We ran DFT-PBEsol on Zn2STe (P3m1) (-1% biaxial strain in the (0001) plane) and found that its shear modulus (Hill average) is 27.02 GPa, its Young's modulus (Hill average) is 71.11 GPa, its elastic constant C11 is 102.8 GPa, its elastic constant C12 is 47.44 GPa and its elastic constant C13 is 38.15 GPa.

When CsCl-type LuZn is calculated with PET-OMAD-S (machine-learned potential), the shear modulus (Hill average) is 37.11 GPa, the Young's modulus (Hill average) is 95.32 GPa, the elastic constant C11 is 105.1 GPa, the elastic constant C12 is 57.89 GPa, the elastic constant C44 is 50.24 GPa and the Poisson's ratio (Hill average) is 0.284.

When TiAgGa2 (P-6m2) is calculated with PET-OMat-S (machine-learned potential), the shear modulus (Hill average) is 51.88 GPa, the Young's modulus (Hill average) is 131.5 GPa, the elastic constant C11 is 144.0 GPa, the elastic constant C12 is 62.02 GPa, the elastic constant C13 is 64.37 GPa and the elastic constant C33 is 182.9 GPa.

When B20 CoSi (P213) (at 4.5 GPa) is calculated with PET-OMAD-S (machine-learned potential), the shear modulus (Hill average) is 127.5 GPa, the Young's modulus (Hill average) is 326.2 GPa, the elastic constant C11 is 413.7 GPa, the elastic constant C12 is 162.6 GPa, the elastic constant C44 is 128.8 GPa and the Poisson's ratio (Hill average) is 0.279. Experimentally, CoSi (P213) at ambient pressure has a C11 of 354.3 GPa (single crystal, 6.5 K, sound velocities), a C12 of 133.2 GPa (single crystal, 6.5 K, sound velocities) and a C44 of 118.5 GPa (single crystal, 6.5 K, sound velocities).

When MgGeS3 (R-3) is calculated with PET-OMAD-S (machine-learned potential), the shear modulus (Hill average) is 32.25 GPa, the Young's modulus (Hill average) is 84.69 GPa, the elastic constant C11 is 131.8 GPa, the elastic constant C12 is 61.20 GPa, the elastic constant C13 is 46.38 GPa and the elastic constant C33 is 113.0 GPa.

We ran DFT-PBEsol on scheelite-type calcium selenate and found that its shear modulus (Hill average) is 40.86 GPa, its Young's modulus (Hill average) is 105.7 GPa, its elastic constant C11 is 154.0 GPa, its elastic constant C12 is 68.88 GPa and its elastic constant C13 is 53.22 GPa.

When GePdTi (F-43m) is calculated with PET-OMat-S (machine-learned potential), the shear modulus (Hill average) is 55.38 GPa, the Young's modulus (Hill average) is 146.2 GPa, the elastic constant C11 is 181.4 GPa, the elastic constant C12 is 111.8 GPa, the elastic constant C44 is 75.59 GPa and the Poisson's ratio (Hill average) is 0.320.

We ran PET-OMAD-S (machine-learned potential) on ZrHfN2 (R-3m) and found that its shear modulus (Hill average) is 142.7 GPa, its Young's modulus (Hill average) is 360.2 GPa, its elastic constant C11 is 431.7 GPa, its elastic constant C12 is 138.8 GPa, its elastic constant C13 is 190.2 GPa and its elastic constant C33 is 373.5 GPa.

When ClHK2 (P4/mmm) is calculated with PET-OMAD-S (machine-learned potential), the shear modulus (Hill average) is 9.99 GPa, the Young's modulus (Hill average) is 24.80 GPa, the highest zone-centre vibration of the computed cell is 494.4 cm⁻¹, the energy of mixing from KCl and KH in the Fm-3m structure is 27.83 meV/atom, the Poisson's ratio (Hill average) is 0.241 and the longitudinal speed of sound in a polycrystal is 4.145 km/s.

We ran DFT-PBEsol on MgO4Zn3 (Cm) and found that its shear modulus (Hill average) is 41.43 GPa, its Young's modulus (Hill average) is 113.1 GPa, its highest zone-centre vibration of the computed cell is 548.4 cm⁻¹, its energy of mixing from ZnO and MgO in the P63mc structure is -4.983 meV/atom, its Poisson's ratio (Hill average) is 0.364 and its longitudinal speed of sound in a polycrystal is 6.244 km/s.

When LuPt2Sb2Y (P-4m2) is calculated with DFT-PBEsol, the shear modulus (Hill average) is 53.88 GPa, the Young's modulus (Hill average) is 139.5 GPa, the highest zone-centre vibration of the computed cell is 204.5 cm⁻¹, the energy of mixing from YPtSb and LuPtSb in the F-43m structure is 0.807 meV/atom, the Poisson's ratio (Hill average) is 0.295 and the longitudinal speed of sound in a polycrystal is 4.121 km/s.

When BaP2Pb2 (P-3m1) is calculated with DFT (LDA), the shear modulus (Hill average) is 8.31 GPa, the Young's modulus (Hill average) is 23.43 GPa, the elastic constant C11 is 64.66 GPa, the elastic constant C12 is 61.27 GPa, the elastic constant C13 is 25.44 GPa and the elastic constant C33 is 52.64 GPa.